CaMgHf₂P₄ in P4/mmm, #123, strained +6.75% in shear between [110] and [001]
functional: LAK
DOS near E_F (about ±0.2 eV): 0.177 states/eV per atom
E_strained − E_unstrained: 15.75 meV/atom
shear stress: 3.781 GPa

Co3N4 in Fd-3m
functional: DFT (PBEsol)
mass density: 6.500 g/cm3
average distance from each atom to its closest neighbor: 1.812 Å
a: 7.807 Å
average of the 4 shortest interatomic distances from the N site: 1.872 Å

CoPt₂Ni in Cmmm, #65
functional: revPBE
DOS near E_F (about ±0.2 eV): 1.252 states/eV per atom
Fermi-surface average of v_F: 3.008 10⁵ m/s
spin polarisation of the electronic states near the Fermi level: -64.45 %
largest atomic spin magnetic moment: 2.000 Bohr magnetons

BaAlGe in P6̄m2, #187
functional: PBEsol+D3(BJ)
cell volume per atom: 26.6 Å^3/atom

α-SnO in P4/nmm, -1.5% biaxial strain in the (001) plane
functional: PBE+D3(BJ)
DOS near E_F (about ±0.2 eV): 0.055 states/eV per atom
E_strained − E_unstrained: 4.166 meV/atom
mean biaxial stress (tension positive): -2.565 GPa

WMo₃Ru₄ in P6̄m2, #187
functional: MS2
DOS near E_F (about ±0.2 eV): 0.875 states/eV per atom

Ge₃Si in P4̄m2, #115, +2% axial strain along [001] at fixed cross-section
functional: DFT (PBE)
remark: without LO-TO splitting
highest optical phonon frequency at Γ: 375 cm^-1

NiAs-type PtSn in P63/mmc, -2% uniaxial strain along [11-20]
functional: PET-OMat-S (machine-learned potential)
cell volume per atom: 20.7 Å^3/atom
observed: unstrained PtSn (P63/mmc): volume = 19.91 Å³/atom (diffraction)

P in Cmce, #64, under 0.5 GPa
functional: PBE+D3(BJ)
d_max from P to its first coordination shell: 2.251 Å
volume strain ε_V: -1.786 %

Cd₂ZnO₃ in C2/m, #12
functional: r2SCAN meta-GGA
average of the 4 shortest interatomic distances from the Cd site: 2.279 Å

MnTiO3 in R3c, -3% biaxial strain in the (0001) plane
functional: r2SCAN meta-GGA
remark: doubtful
direction-averaged hole mass m_h (harmonic mean): 4.274 m0

HfZr₃O₈ in R3̄m, #166
functional: r2SCAN meta-GGA
computed energy gap: 3.96 eV

AlB2-type ZrB₂, biaxial ε_∥ = -3.6%, (0001) plane
functional: PW91
cell volume per atom: 9.8 Å^3/atom
observed: unstrained ZrB2 (P6/mmm): volume = 10.18 Å³/atom (diffraction)

NbOCl₃ in P4₂/mnm, #136, under 1.5 GPa
functional: rev-vdW-DF2
cell volume per atom: 21.1 Å^3/atom
observed: NbOCl3 (P42/mnm) at ambient pressure: volume = 23.40 Å³/atom (diffraction)

In₂PBr in Pmn2₁, #31, ε_[100] = +3%, uniaxial
functional: PW91
remark: doubtful: the k-points may have missed a band edge, or a crossing of bands
computed energy gap: 0.36 eV

WSeTe, sheet
functional: DFT-LDA
mean in-plane stiffness (2D Young's modulus): 111.9 N/m

Al₂PAs in R3m, #160, ε_[112̄0] = -1.5%, uniaxial
functional: GFN1-xTB (tight binding)
E_strained − E_unstrained: 1.429 meV/atom
uniaxial stress σ (positive in tension): -1.441 GPa

In4AlGa3N7Sb in Pm
functional: DFT (PBE)
mass density: 6.180 g/cm3
average distance from each atom to its closest neighbor: 2.063 Å
a: 8.264 Å
b-axis lattice constant: 3.466 Å
c-axis length: 8.594 Å
conventional unit-cell parameter β: 92.20 °

TiNbCN in Cm, #8, biaxial ε_∥ = -0.75%, (001) plane
functional: r2SCAN meta-GGA
cell volume per atom: 10.3 Å^3/atom

rock-salt CaO in Fm-3m, +2% biaxial strain in the (001) plane
functional: PET-MAD-S 1.6 (machine-learned potential)
cell volume per atom: 14.2 Å^3/atom
observed: unstrained CaO (Fm-3m): volume = 13.97 Å³/atom (293 K, diffraction)

InSc₂AlO₆ in R3, #146, biaxial ε_∥ = +1%, (0001) plane
functional: PET-OMAD-S (machine-learned potential)
E_strained − E_unstrained: 2.533 meV/atom
mean biaxial stress (tension positive): 3.638 GPa

SiO2 in P6322, +2.4% biaxial strain in the (0001) plane, other dimensions held
functional: revPBE
average electron effective mass: 1.78 m0
observed: SiO2 (amorphous): electron mass = 0.5 m_e (film, tunnelling effective mass, thermally grown thin oxide, Fowler-Nordheim tunnelling)

Ba2ZrPbO6 in P4/mmm
functional: r2SCAN meta-GGA
remark: doubtful: it includes the strain energy of another functional's geometry
E_f: -2.78 eV atom⁻¹

WIn₂B₂ in Imm2, #44
functional: DFT (PBE)
remark: doubtful: it includes the strain energy of another functional's geometry
E_f: 0.55 eV atom⁻¹